[AM05] cubic WMo2Mn (F-43m): cell volume per atom = 14.2 Å^3/atom
[CHGNet 0.3.0 (machine-learned potential)] tetragonal CoPd3 (P4/mmm), ε_biax = -2% in the (001) plane: cell volume per atom = 14.3 Å^3/atom
[PET-OMat-S (machine-learned potential)] rhombohedral Nb2V3Ni (R-3m): cell volume per atom = 14.7 Å^3/atom
[vdW-DF2] Sc4InN5 (Immm): cell volume per atom = 12.4 Å^3/atom
[r2SCAN] In2GaAs2Sb (P3m1): cell volume per atom = 28.7 Å^3/atom
[PBEsol] rhombohedral Ba4N2HBr (R-3m), ε_biax = -0.75% in the (0001) plane: cell volume per atom = 25.3 Å^3/atom
[PET-OMat-S (machine-learned potential)] tetragonal CoGa2Se4 (I-42m): cell volume per atom = 24.6 Å^3/atom
[r2SCAN+D3(BJ)-ATM] ZrMg2Ga (I4/mmm): cell volume per atom = 20.2 Å^3/atom
[r2SCAN] tetragonal Ag2Cu2TiTe4 (I-42m), ε_biax = -1.5% in the (001) plane: cell volume per atom = 26.2 Å^3/atom
[mBEEF] cubic LiYRhSb (F-43m): cell volume per atom = 17.8 Å^3/atom
[PBEsol] rhombohedral CSi9 (R3m): cell volume per atom = 18.1 Å^3/atom
[PET-MAD-S 1.6 (machine-learned potential)] orthorhombic YZrZn2 (Amm2): cell volume per atom = 20.8 Å^3/atom
[PBEsol] orthorhombic Pt3Au6ZnHg2 (Cmm2): cell volume per atom = 16.7 Å^3/atom
[HSE06+D3] gamma′-GaSe (R-3m): cell volume per atom = 25.2 Å^3/atom [measured: GaSe (P63/mmc): volume = 24.24 Å³/atom (diffraction)]
[PBEsol] monoclinic Ba2CuNiO4 (C2/m): cell volume per atom = 15.5 Å^3/atom
[SCAN] cubic ZnTiIrGa (F-43m): cell volume per atom = 14.0 Å^3/atom
[HISS] VCrIr3Mn3 (P-6m2): cell volume per atom = 12.4 Å^3/atom
[LDA+U] scheelite-type YVO4 (I41/a): cell volume per atom = 11.4 Å^3/atom [measured: YVO4 (I41/amd): volume = 13.28 Å³/atom (diffraction)]
[rVV10] tetragonal MnZnS2 (P-4m2): cell volume per atom = 20.2 Å^3/atom
[r2SCAN] V2Pd8NiRu (C2/m), +1.6% uniaxial strain along [010]: cell volume per atom = 14.1 Å^3/atom
[PET-OMAD-S (machine-learned potential)] cubic CuSb (Fm-3m): cell volume per atom = 19.1 Å^3/atom
[r2SCAN] Hf2SiO (P63/mmc), +1% biaxial strain in the (0001) plane: cell volume per atom = 14.6 Å^3/atom
[LDA] monoclinic Sn3O4 (P21/c): cell volume per atom = 15.7 Å^3/atom
[PBEsol] trigonal Al4N3P (P3m1), at p = 3 GPa: cell volume per atom = 12.2 Å^3/atom